crystal & space group & case & theory & result & measured \\
\hline
inverse spinel magnesium orthotitanate & Imma & - & DFT-PBEsol & volume 10.7 Å³ per atom & - \\
ScGaN2 & P3m1 & at 6 GPa & GW (G0W0 from PBE) & calculated band gap 3.27 eV & - \\
C7H4NiO2S7 & C2/c & - & HSE06+D3(BJ) & mean electron mass 4.91 electron masses & - \\
C2F6Se & P21/m & on the lattice of C2F6S & HSE06+D3(BJ) & calculated smallest direct gap 2.068 eV & - \\
uranium nitride chloride (UNCl) & P4/nmm & +3% uniaxial strain along [001] & DFT-PBEsol & mean transverse strain -0.588 % & - \\
monoclinic zirconia & - & - & WC & calculated band gap 3.66 eV & band gap = 5.5 eV \\
Ba$_2$H$_3$N$_3$Sr$_4$ & C2/m & +0.5% biaxial strain in the (010) plane & DFT-HSE06 & longest distance from N to its first shell of neighbours 2.696 Å; strain normal to the (010) plane -0.228 % & - \\
Al$_2$CrOs$_3$ & Cmmm & - & SOGGA11 & density of states within about 0.2 eV of the Fermi level 0.727 states/eV per atom; largest spin moment on one atom 0.000 μB & - \\
MgGa2 & I4/mmm & - & OFR2 & energy of formation -0.03 eV per atom & MgGa2 (phase not stated): formation enthalpy = -34.2 kJ/mol (referred to solid Mg and solid Ga) \\
In$_3$Se$_4$ & R$\bar{3}$m & at 4 GPa & optB86b-vdW & density of states within about 0.2 eV of the Fermi level 0.164 states/eV per atom & - \\
Hg$_3$Sb$_4$Sc$_2$ & P$\bar{4}$3m & - & DFT-r2SCAN & lattice constant a 6.599 Å; density 6.812 g/cm³; mean distance to the nearest neighbour 2.854 Å; shortest distance from Sc to its first shell of neighbours 2.848 Å; longest distance from Sc to its first shell of neighbours 2.866 Å & - \\
CuFe$_3$O & Pm$\bar{3}$m & - & DFT-PBEsol & bulk modulus 201 GPa & - \\
HfZrSn2As2 & Ima2 & - & DFT-PBEsol & volume 21.0 Å³ per atom & - \\
α-molybdenum diboride & P6/mmm & - & DFT-PBEsol & bulk modulus 321 GPa & bulk modulus = 317 GPa (powder, synchrotron XRD in a diamond anvil cell to 32.1 GPa) \\
TiPd2 & I4/mmm & -1.5% uniaxial strain along [100] & DFT (LDA) & density of states within about 0.2 eV of the Fermi level 0.675 states/eV per atom; mean Fermi velocity 3.310 10⁵ m/s & - \\
Cd7ZnSeTe7 & R3m & - & MACE-MPA-0 (machine-learned potential) & elastic constant C44 10.55 GPa; Poisson's ratio (Hill average) 0.339; longitudinal speed of sound in a polycrystal 3.095 km/s; transverse speed of sound in a polycrystal 1.527 km/s; elastic Debye temperature 155.9 K & - \\